DFT results

formula & space group & system & method & remark & highest-frequency Γ mode without LO–TO splitting [cm^-1] & measured \\
\hline
Pb₂HgSn₃Se₆ & C2/m & - & GGA-PBEsol & without LO-TO splitting & 152 & - \\
Cu3Sc3SeS5 & P31m & - & PET-OMat-S (machine-learned potential) & without LO-TO splitting & 387 & - \\
alpha′-Ag₃In & Pm3̄m & - & GGA-PBEsol & without LO-TO splitting & 158 & - \\
Ga4P2AsSb & P-4m2 & - & GGA-PBEsol & without LO-TO splitting & 351 & - \\
FrCsPb₂F₆ & Fm3̄m & -1.6% biaxial strain in the (111) plane & B3LYP & without LO-TO splitting & 412 & - \\
ZrGeSiN₄ & Imma & - & PET-OMat-S (machine-learned potential) & without LO-TO splitting & 851 & - \\
V₂Sn & I4/mmm & - & PET-OMAD-S (machine-learned potential) & without LO-TO splitting & 273 & - \\
Pt₂S₂SeTe & Pm & +2.25% shear strain between [010] and [100] & r2SCAN+D3(BJ) & without LO-TO splitting & 308 & - \\
BaMg₂In₂ & I4/mmm & on the lattice of BaMg2Au2 & r²SCAN & without LO-TO splitting & 270 & - \\
TeSe2 & C2/m & +2% uniaxial strain along [001] & optPBE-vdW & without LO-TO splitting & 185 & - \\
MgZnHg₄Se₄Te₂ & Cm & at 4 GPa & r²SCAN & without LO-TO splitting & 305 & - \\
BaCuGa₃ & I4mm & - & GGA-PBEsol & without LO-TO splitting & 176 & - \\
GaAlNP & P222₁ & - & PET-OMAD-S (machine-learned potential) & without LO-TO splitting & 553 & - \\
MgTi₂O₄ spinel & Fd3̄m & -1% uniaxial strain along [001] & r²SCAN & without LO-TO splitting & 650 & - \\
HfPb₂GeO₈ & Imm2 & - & PET-OMat-S+D3(BJ) (machine-learned potential) & without LO-TO splitting & 722 & - \\
In2Ga2P3As & P3m1 & - & r²SCAN & without LO-TO splitting & 372 & - \\
Hf₂SnS₃Te₃ & P3m1 & - & rVV10 & without LO-TO splitting & 285 & - \\
wurtzite zinc monoxide & - & +1% uniaxial strain along [1-100], other dimensions held & GGA-PBEsol & without LO-TO splitting & 522 & unstrained ZnO (P63mc): highest zone-centre phonon 551.7 cm⁻¹ (single crystal, 10 K, inelastic neutron scattering) \\
NbAs₂ (niobium diarsenide) & P6₄22 & - & PET-OMat-S (machine-learned potential) & without LO-TO splitting & 201 & NbAs2 (monoclinic, C2/m): highest zone-centre phonon 300 cm⁻¹ (single crystal, 10 K, polarized Raman scattering) \\
HgMnSe₂ & R3m & - & PET-OMat-S (machine-learned potential) & not the ground state; without LO-TO splitting & 210 & - \\
SrAg₂PbCl₆ & R3̄ & +0.75% uniaxial strain along [1-100] & r²SCAN & without LO-TO splitting & 227 & - \\
antiperovskite Ca₃AuN & - & +2.4% uniaxial strain along [001] & GGA-PBEsol & without LO-TO splitting & 342 & - \\
Sr₂TiAlO₆ & Fm3̄m & - & GGA-PBEsol & without LO-TO splitting & 777 & - \\
CaFeO₂ & P4/mmm & on the lattice of CaCuO2 & r²SCAN & without LO-TO splitting & 608 & - \\
Ga3AlPAs3 & R3m & -1.2% biaxial strain in the (11-20) plane & HSE & without LO-TO splitting & 396 & - \\
Mo₄Ag & I4/m & - & EAM (force field) & without LO-TO splitting & 251 & - \\
CsBrF₆ (cesium hexafluorobromate(V)) & R3̄m & +2.25% biaxial strain in the (11-20) plane & DFT-LDA & without LO-TO splitting & 551 & unstrained CsBrF6 (R-3): highest zone-centre phonon 562 cm⁻¹ (powder, Raman) \\
TiNiGa & P6̄2m & +1% biaxial strain in the (10-10) plane, other dimensions held & r²SCAN & without LO-TO splitting & 266 & - \\
Pb4Zr3O10 & I4/mmm & - & HISS & without LO-TO splitting & 763 & - \\
β-trisilicon tetranitride & - & -1.5% uniaxial strain along [11-20] & GGA-PBEsol & without LO-TO splitting & 1047 & unstrained Si3N4 (P63/m): highest zone-centre phonon 1047 cm⁻¹ (Raman) \\
RbPbH₂ & C2 & - & r²SCAN & without LO-TO splitting & 1407 & - \\
Al₆N₅P & P31m & -2.4% biaxial strain in the (0001) plane & r²SCAN & without LO-TO splitting & 773 & - \\